DFT results

compound; space group; case; method; result; experiment
InGaAs2; Pmm2; P substituting for As (next to 3 Ga and 1 In), 1 in 12; HSE06; "calculated widest gap near the Fermi level 0.706 eV; calculated gap between filled and empty levels 0.706 eV"; Ga0.5In0.5As (alloy): band gap 0.8 eV (polycrystal, 100 K, direct, n = 5e16 to 2.5e18 cm-3, photoconductivity)
Ag2HgSe2; C2/m; -; HSE06; "calculated widest gap near the Fermi level 1.479 eV; calculated gap between filled and empty levels 1.479 eV"; -
CdZn3Se4; Pmm2; neutral zinc-on-cadmium antisite (Zn_Cd), 32-atom cell; PBEsol; "calculated widest gap near the Fermi level 0.959 eV; calculated gap between filled and empty levels 0.959 eV"; CdZn3Se4 (alloy, F-43m): band gap 2.46 eV (film, 15 K, photoluminescence)
Rb2PdH4; P42/mnm; antimony substitutional on palladium (Sb_Pd), 1 in 8; HSEsol; "calculated widest gap near the Fermi level 1.650 eV; calculated gap between filled and empty levels 1.115 eV; net spin moment of the cell 1 μB; largest spin moment on one atom 0.216 μB"; -
InGaS3; P61; cadmium substitutional on indium (Cd_In), 1 in 6; DD-r2SCANH; "calculated widest gap near the Fermi level 2.568 eV; net spin moment of the cell 1 μB; largest spin moment on one atom 0.286 μB"; undoped InGaS3 (P61): band gap 2.73 eV (imaging spectroscopic ellipsometry)
GaSi3C3N; Pm; -; PBE0-1/3; "calculated widest gap near the Fermi level 4.897 eV; calculated gap between filled and empty levels 4.897 eV"; -
Zn5Se2Te3; Imm2; -; HSE06; "calculated widest gap near the Fermi level 1.871 eV; calculated gap between filled and empty levels 1.871 eV"; -
In3Ga3Al2N8; C222; mercury substitutional on aluminum (Hg_Al), 1 in 4; PBEsol; "calculated widest gap near the Fermi level 0.586 eV; calculated gap between filled and empty levels 0.000 eV"; -
GeS2; P42/nmc; -; evGW@r2SCAN; "calculated widest gap near the Fermi level 3.105 eV; calculated gap between filled and empty levels 3.105 eV"; GeS2 (phase not stated): band gap 3.4 eV
orthorhombic BeSiN2; -; palladium substitutional on silicon (Pd_Si), 1 in 16; HSE06; "calculated widest gap near the Fermi level 3.475 eV; calculated gap between filled and empty levels 1.552 eV; net spin moment of the cell 2 μB; largest spin moment on one atom 0.639 μB"; -
CdHg2Zn3S6; P3m1; In substituting for Zn (site 1 of 3), 1 in 12; optB88-vdW; "calculated widest gap near the Fermi level 0.212 eV; calculated gap between filled and empty levels 0.000 eV"; -
CrPS3Te; -; cobalt substitutional on chromium (Co_Cr) in a sheet, 1 in 6; HSE06; "calculated widest gap near the Fermi level 1.914 eV; calculated gap between filled and empty levels 1.914 eV; net spin moment of the cell 15 μB; largest spin moment on one atom 3.105 μB"; -
MoMnF5; C2/c; -; HSE06; "calculated widest gap near the Fermi level 3.504 eV; calculated gap between filled and empty levels 3.504 eV; largest spin moment on one atom 4.118 μB"; -
B6P2AsSb3; P3m1; neutral phosphorus-on-arsenic antisite (P_As), 48-atom cell; SOGGA; "calculated widest gap near the Fermi level 0.243 eV; calculated gap between filled and empty levels 0.243 eV"; -
hexagonal diamond Si; P63/mmc; -; HSEsol; "calculated widest gap near the Fermi level 0.938 eV; calculated gap between filled and empty levels 0.938 eV"; band gap 1.2 eV (4-layer polytype, optical transmission)
LiMnSb; P4/nmm; -; HSE06; "calculated widest gap near the Fermi level 1.283 eV; calculated gap between filled and empty levels 1.283 eV; largest spin moment on one atom 4.509 μB"; -
PbCdSeTe; P1; indium substitutional on lead (In_Pb) (next to 3 Se), 1 in 9; r2SCAN+rVV10; "calculated widest gap near the Fermi level 0.300 eV; calculated gap between filled and empty levels 0.000 eV"; -
Mo4S4Se3Te; P1; iodine substitutional on sulfur (I_S) (site 1 of 4), 1 in 8; r2SCAN+D3(BJ); "calculated widest gap near the Fermi level 0.576 eV; calculated gap between filled and empty levels 0.000 eV"; -
Ga11GeSe6S6; P3; far pair; HSE06+D3(BJ); "calculated widest gap near the Fermi level 1.101 eV; calculated gap between filled and empty levels 1.101 eV"; -
Sr3Ca5LuAs6; C2/m; far pair; HSE06; calculated widest gap near the Fermi level 2.166 eV; -
CaY2Se4; P2/m; iodine substitutional on selenium (I_Se) (5-fold site), 1 in 16; vdW-DF-cx; "calculated widest gap near the Fermi level 1.183 eV; calculated gap between filled and empty levels 0.000 eV"; -
BaSc2Se4O12; P-1; -; HISS; "calculated widest gap near the Fermi level 6.415 eV; calculated gap between filled and empty levels 6.415 eV"; -
monoclinic ZrO2; P21/c; silver substitutional on zirconium (Ag_Zr), 1 in 8; HSE06; "calculated widest gap near the Fermi level 3.128 eV; calculated gap between filled and empty levels 1.658 eV; net spin moment of the cell 1 μB; largest spin moment on one atom 0.319 μB"; undoped ZrO2 (P21/c): band gap 5.5 eV
tetragonal zircon BiVO4; I41/amd; Ca substituting for Bi, 1 in 6; LDA; "calculated widest gap near the Fermi level 2.355 eV; calculated gap between filled and empty levels 0.000 eV"; -